Calculations on In$_{2}$Al$_{3}$NAs$_{3}$Sb (Cm) with PET-OMAD-S (machine-learned potential) yield an atomic volume of 22 Å³/atom.
With DFT-r2SCAN, we obtain for Sc2Te3 (Immm) an atomic volume of 31 Å³/atom. Experiment gives Sc2Te3 (Fddd) a volume of 29.41 Å³/atom (298 K, diffraction).